Simulation summary

Compound & Symmetry & expt. & Functional & Result \\
\hline
silver zirconium bromide Ag$_3$ZrBr$_7$ & Cm & - & r2SCAN + SOC & r2SCAN+SOC band gap 2.14 eV \\
MnRh3Pt12 & P4/mmm & - & r²SCAN & closest Rh–Pt contact distance 2.75 Å; closest Mn–Pt contact distance 2.76 Å; distance between nearest platinum atoms 2.76 Å \\
Sr$_2$NiCu$_3$ intermetallic & Fmmm & - & r²SCAN & V/N 21 A^3/atom \\
C$_4$H$_{12}$Cu$_3$N$_{20}$ & P$\bar{1}$ & - & r2SCAN+rVV10 & m* of holes at 5° from the a-axis 3.7 mₑ; hole effective mass at 13° from [01$\bar{1}$] 11 mₑ; hole effective mass at 7° from [111] 24 mₑ \\
Hf$_2$NbMn intermetallic & P4/mmm & - & r²SCAN & ε″ (interband, 3 eV) 13; ε″ (interband, 5 eV) 11 \\
FeSi-type osmium monosilicide & - & volume = 13.22 Å³/atom (diffraction) & r²SCAN & V/N 13 A^3/atom \\
rubidium calcium plutonium oxide Rb$_4$CaPu$_3$O$_8$ & R$\bar{3}$m & - & r2SCAN+U & abs(m$_{spin}$) on Pu (SOC) 3.99 μ_B; net spin magnetisation including spin-orbit coupling 13.55 μB per formula unit \\
KSb$_4$F$_{13}$ & I4/m & volume = 16.42 Å³/atom (diffraction) & r2SCAN+rVV10 & V/N 15 A^3/atom \\
lanthanum cobalt boride LaCo$_3$B & Imma & - & r²SCAN & 5d-projected local density of states at the Fermi level per eV per lanthanum atom 0.51; 4f-projected local density of states at the Fermi level per eV per lanthanum atom 0.064; 3d-projected local density of states at the Fermi level per eV per cobalt atom 0.62; 2p-projected local density of states at the Fermi level per eV per boron atom 0.30 \\
lithium magnesium plutonium oxide Li$_3$Mg$_2$PuO$_6$ & C2/m & - & r2SCAN shifted to the HSE06 gap & energy at which direct absorption first reaches 1 per micrometre 3.38 eV; computed absorption threshold measured from the band-gap energy 0.23 eV; energy at which direct absorption first reaches 10 per micrometre 5.32 eV; absorption coefficient at 589 nm from direct transitions 0.00 per μm; η$_{max}$ of an ideal 0.5 μm thick solar cell (direct transitions only) 0.8 % \\
K$_2$Pt(IO$_3$)$_6$ & R$\bar{3}$ & - & r²SCAN & energy separation between the two highest valence bands 0.00 eV \\
Mg4Mo2O9 & C2/c & - & r2SCAN+U & magnetic moment at the Mo site 0.49 μ_B \\
K3PbPu3S8 & R-3m & - & r2SCAN+rVV10 & 6s-projected local density of states at the Fermi level per eV per lead atom 0.014; 6p-projected local density of states at the Fermi level per eV per lead atom 0.024; 6d-projected local density of states at the Fermi level per eV per plutonium atom 0.066; 5f-projected local density of states at the Fermi level per eV per plutonium atom 3.64; 3p-projected local density of states at the Fermi level per eV per sulfur atom 0.059 \\
Zr$_3$Ir$_2$AuZn$_3$ intermetallic & P$\bar{6}$2m & - & r²SCAN & absorption cross section per particle volume (C$_{abs}$/V) for a small sphere immersed in water, 400 to 700 nm 14 μm²/μm³; absorption cross section per particle volume (C$_{abs}$/V) for a small sphere immersed in water, 700 to 1350 nm 6.0 μm²/μm³ \\
ScHfRu intermetallic & Amm2 & - & r²SCAN & reflectivity at 450 nm 48 %; reflectivity at 550 nm 50 %; reflectivity at 633 nm 55 %; reflectivity at 650 nm 55 % \\
Ag$_5$GaAl$_2$ intermetallic & Immm & - & r²SCAN & reflectivity at 450 nm 78 %; reflectivity at 550 nm 79 %; reflectivity at 633 nm 77 %; reflectivity at 650 nm 78 % \\
SrMgAgAu$_2$ intermetallic & I$\bar{4}$m2 & - & r²SCAN & ρλ product along the least favorable axis 16.7 ×10⁻¹⁶ Ω m² \\
Zr$_4$C$_2$S & R$\bar{3}$m & - & r²SCAN & ΔE$_f$ -1.2 eV atom⁻¹ \\
ThGeN & P2$_1$/m & - & r²SCAN & ρλ product along the least favorable axis 57.4 ×10⁻¹⁶ Ω m² \\
FeCo$_5$Ga$_4$ intermetallic & P4/mmm & - & r²SCAN & magnetic moment at the Fe site 3.09 μ_B \\
Li$_9$Mg$_3$(PO$_4$)$_4$F$_3$ & P6$_3$ & - & r²SCAN & m$_h$* along c 3.3 mₑ \\
La$_4$PSeS$_2$ & P2/m & - & r2SCAN+rVV10 & V/N 27 A^3/atom \\
strontium niobium oxide SrNbO$_3$ & Imma & - & r²SCAN & absorption cross section per particle volume (C$_{abs}$/V) for a small sphere immersed in water, 400 to 700 nm 11 μm²/μm³; absorption cross section per particle volume (C$_{abs}$/V) for a small sphere immersed in water, 700 to 1350 nm 51 μm²/μm³ \\
TiNbMnCo & P4mm & - & r²SCAN & ε″ (interband, 0.5 eV) 45; ε″ (interband, 0.75 eV) 20; ε″ (interband, 1 eV) 23; ε″ (interband, 1.25 eV) 20; ε″ (interband, 1.5 eV) 24; ε″ (interband, 2 eV) 30 \\
Zr$_4$SiTe$_2$ & I4/mcm & - & r²SCAN & N(E$_F$) including spin-orbit coupling 0.60 per eV per atom \\
sodium palladium hydride NaPdH$_3$ & Pm$\bar{3}$m & - & r²SCAN & computed bandgap energy 0.0 eV \\
ScAgAu2Zn2 & P-3m1 & - & r²SCAN & ε″ (interband, 0.5 eV) 98; ε″ (interband, 0.75 eV) 55; ε″ (interband, 1 eV) 30; ε″ (interband, 1.25 eV) 29; ε″ (interband, 1.5 eV) 22; ε″ (interband, 2 eV) 12 \\
potassium indium gallium bromide KIn$_2$GaBr$_4$ & P2/m & - & r2SCAN+rVV10 & principal EFG component V$_{zz}$ at the K site -0.21 ×10²¹ V/m²; quadrupole asymmetry parameter for potassium 0.81; magnitude of the K quadrupole coupling constant 0.304 MHz; position of the highest-frequency peak in the potassium NQR spectrum 0.167 MHz; principal EFG component V$_{zz}$ at the Ga site 0.176 ×10²¹ V/m²; quadrupole asymmetry parameter for gallium 0.42 \\
Ca$_2$YPt intermetallic & Amm2 & - & r²SCAN & principal EFG component V$_{zz}$ at the Y site 10.6 ×10²¹ V/m²; quadrupole asymmetry parameter for yttrium 0.08 \\
calcium gold phosphide Ca$_2$AuP & R$\bar{3}$m & - & r2SCAN+rVV10 & average atomic basin volume of calcium from Bader analysis 14.1 Å3; average atomic basin volume of gold from Bader analysis 39.2 Å3; average atomic basin volume of phosphorus from Bader analysis 37.1 Å3 \\
La$_3$Ag$_3$Ga intermetallic & C2/m & - & r²SCAN & 4s orbital population per Ga atom (occupied states) 1.3; Ga 4s-band center vs. E$_F$ (occupied states) -6.19 eV; 4p orbital population per Ga atom (occupied states) 2.4; Ga 4p-band center vs. E$_F$ (occupied states) -1.73 eV \\
YPt$_5$Al$_2$ intermetallic & I4/mmm & - & r²SCAN & ΔE$_f$ -1.1 eV atom⁻¹ \\